{"compound": "1T-TaS2", "space_group": "P-3m1", "system": "sheet, 4 layers", "method": "LDA (VWN)", "calculated electronic band gap [eV]": 0.00}
{"compound": "RuCo₅Ni", "space_group": "Cm", "system": "(010) surface plane, t_film = 3.8 Å", "method": "PBE", "calculated electronic band gap [eV]": 0.00}
{"compound": "Sb₂Se₂Te", "space_group": "R3m", "method": "HSE06", "remark": "doubtful: the step to a band edge, which was taken from another method's bands, may not hold here", "calculated electronic band gap [eV]": 0.25}
{"compound": "LaYTa₂O₈", "space_group": "P1", "method": "GW (G₀W₀@PBE)", "calculated electronic band gap [eV]": 4.28}
{"compound": "CsK₃Ag₂SbBi", "space_group": "Pm", "method": "PBE", "calculated electronic band gap [eV]": 0.87}
{"compound": "Bi₃Sb₃Se₂STe₆", "system": "2D slab", "method": "LDA", "calculated electronic band gap [eV]": 0.77}
{"compound": "zirconium(III) nitride", "space_group": "P6₃/mmc", "system": "(10-10) surface plane, t_film = 10.9 Å", "method": "LDA", "calculated electronic band gap [eV]": 0.00, "lab value": "bulk ZrN (phase not stated): band gap = 0 eV (metallic, no gap)"}
{"compound": "TiAu2", "space_group": "I4/mmm", "system": "(001) surface, 4.2 Å film", "method": "PBE", "calculated electronic band gap [eV]": 0.00}
{"compound": "Ga₃PAs₂", "space_group": "Imm2", "system": "(100) surface plane, t_film = 4.0 Å", "method": "PBE0@PBE", "calculated electronic band gap [eV]": 3.15}
{"compound": "strontium nitride fluoride", "space_group": "R-3m", "system": "(11-20) surface plane, t_film = 3.8 Å", "method": "PBE0@PBE", "calculated electronic band gap [eV]": 1.98}
{"compound": "wurtzite cadmium(II) telluride", "method": "HSE06", "calculated electronic band gap [eV]": 1.64, "lab value": "CdTe (P63mc): band gap = 1.47 eV (film, UV-Vis absorption)"}
{"compound": "aluminium nitride", "space_group": "Fm-3m", "method": "r2SCAN+D3(BJ)", "calculated electronic band gap [eV]": 5.29, "lab value": "AlN (2H, P63mc): band gap = 6.2 eV (direct)"}
{"compound": "MgZnO₂", "space_group": "Pmn2₁", "system": "(100) surface plane, t_film = 8.3 Å", "method": "PBE+D3(BJ)", "calculated electronic band gap [eV]": 2.25, "lab value": "Mg0.5Zn0.5O (alloy): band gap = 4.5 eV (film, metastable solid solution)"}
{"compound": "As₂Sb₂SeTe₅", "space_group": "Pm", "system": "2D slab, number of layers: 1", "method": "PBEsol+D3(BJ)", "calculated electronic band gap [eV]": 0.67}
{"compound": "monoclinic InGaO₃", "method": "PBEsol+D3", "calculated electronic band gap [eV]": 1.51, "lab value": "band gap = 3.3 eV (β-Ga2O3 type, approximate)"}
{"compound": "GaAl₄As₃Sb₂", "space_group": "R3m", "system": "(11-20) surface plane, t_film = 8.3 Å", "method": "PBEsol", "calculated electronic band gap [eV]": 0.80}